According to PET-OMAD-S (machine-learned potential), tetragonal Li₂ClF (#123) (-1.5% uniaxial strain along [100]) has an average volume per atom of 13 A^3/atom.
According to DFT (LDA), orthorhombic In₂Sb₂Se₃Te₃ (#44) (remark: doubtful) has an electronic density of states near the Fermi level (within about 0.2 eV) of 0.376 states/eV per atom.
At the DFT (LDA) level, trigonal ZrPCl (#156) (+2.4% biaxial strain in the (0001) plane) shows an average volume per atom of 23 A^3/atom.
At the vdW-DF-cx level, rhombohedral NbLiO₃ (#161) (started as R3c) shows an average volume per atom of 11 A^3/atom. Experimentally, it has a volume of 10.55 Å³/atom (diffraction).
At the PET-MAD-S 1.6 (machine-learned potential) level, tetragonal intermetallic VW (#141) (-1.5% biaxial strain in the (001) plane) shows an average volume per atom of 15 A^3/atom.
According to PET-MAD-S 1.6 (machine-learned potential), rhombohedral Li₂Co₃TaO₈ (lithium cobalt tantalum oxide) (#166) (-1% uniaxial strain along [0001]) has a strain energy of 0.630 meV atom⁻¹ and a σ_uniaxial (tensile > 0) of -2.160 GPa.
At the DFT (PBE) level, tetragonal CuH₂ (copper hydride) (#136) shows an average volume per atom of 9 A^3/atom.
At the r2SCAN+D3(BJ) level, W2Mo2Se3Te5 (Pm) (-1.5% biaxial strain in the (001) plane) shows an average volume per atom of 24 A^3/atom.
According to DFT (r2SCAN), orthorhombic LaYHf₂O₇ (lanthanum yttrium hafnium oxide) (#74) (remark: doubtful: it includes the strain energy of another functional's geometry) has a formation enthalpy of -3.9 eV/atom.
At the PET-OMat-S (machine-learned potential) level, rhombohedral Ti₂Ni₂AlP (titanium nickel aluminum phosphide) (#160) (remark: without LO-TO splitting) shows a highest optical phonon frequency at Γ of 348 cm-1.
At the DFT (LDA) level, Sc2TaNbN4 (P3m1) (at 5 GPa) shows an electronic density of states near the Fermi level (within about 0.4 eV) of 0.122 states/eV per atom.
According to PBE+U, monoclinic CdFe₂Al₂O₇ (cadmium iron aluminum oxide) (#15) has a magnetic moment of 0.0 μB/atom.
At the PET-OMat-S (machine-learned potential) level, Ag5CuSn2 (P21/m) (remark: without LO-TO splitting) shows a highest optical phonon frequency at Γ of 145 cm-1.
At the DFT (PBE) level, tetragonal ZrHfGe₂O₈ (#82) shows a lowest zone-centre optic mode frequency (negative when imaginary) of 144.8 cm-1 and an average ε∞ of 4.817.
At the MACE-MPA-0 (machine-learned potential) level, trigonal Ga₂AlSb₃ (gallium aluminum antimonide) (#156) shows a polycrystalline shear modulus in the Voigt-Reuss-Hill approximation of 25.55 GPa, an E_VRH of 65.60 GPa, an elastic stiffness c11 of 91.47 GPa, an elastic stiffness c12 of 33.78 GPa, an elastic stiffness c13 of 26.81 GPa and an elastic stiffness c33 of 97.60 GPa.
According to DFT (PBE), hexagonal BaBe₃O₄ (barium beryllium oxide) (#190) has a polycrystalline shear modulus in the Voigt-Reuss-Hill approximation of 76.05 GPa, an E_VRH of 191.6 GPa, an elastic stiffness c11 of 265.6 GPa, an elastic stiffness c12 of 90.73 GPa and an elastic stiffness c13 of 55.80 GPa.
At the PBE+D3 level, tetragonal RbNaPb₂Cl₆ (rubidium sodium lead chloride) (#123) (at 3 GPa) shows an average volume per atom of 33 A^3/atom.
At the SevenNet-l3i5 (machine-learned potential) level, rock-salt NbC (Fm-3m) shows a polycrystalline shear modulus in the Voigt-Reuss-Hill approximation of 167.0 GPa, an E_VRH of 421.8 GPa, an elastic stiffness c11 of 652.4 GPa, an elastic stiffness c12 of 119.2 GPa, an elastic stiffness c44 of 120.9 GPa and a Poisson's ratio νH in the Hill approximation of 0.263. Experiment gives it a shear modulus of 182 GPa, a Young's modulus of 580 GPa, a C11 of 620 GPa (rock salt, single crystal), a C12 of 200 GPa (rock salt, single crystal), a C44 of 150 GPa (rock salt, single crystal) and a Poisson's ratio of 0.22 (cubic, 293 K).
According to DFT (PBEsol), orthorhombic Mg₁₀AlAs (magnesium aluminum arsenide) (#38) has an average volume per atom of 21 A^3/atom.
At the HSEsol level, trigonal In₄TeSe₂S (#156) shows a computed minimum direct band gap of 0.833 eV.
According to PET-MAD-S 1.6 (machine-learned potential), rhombohedral GaIn₄P₃As₂ (#160) (remark: without LO-TO splitting) has a highest optical phonon frequency at Γ of 335 cm-1.
At the DFT (PBE) level, monoclinic TaCe₂PO₈ (#8) shows an average volume per atom of 12 A^3/atom.
According to DFT (LDA), cubic Sc₄C₃N (#221) has a formation enthalpy of -0.7 eV/atom.
According to GFN1-xTB (tight binding), orthorhombic Al₃P₂As (#44) has a polycrystalline shear modulus in the Voigt-Reuss-Hill approximation of 35.42 GPa and an E_VRH of 90.81 GPa.